delta-dinickel silicide, +2% [100] uniaxial strain by PET-OMat-S (machine-learned potential) -> volume 11.0 Å³ per atom [experiment: unstrained Ni2Si (Pnma): volume = 10.87 Å³/atom (diffraction)]
LiZnN [F-43m] by DFT-LDA -> volume 9.2 Å³ per atom [experiment: volume = 9.67 Å³/atom (diffraction)]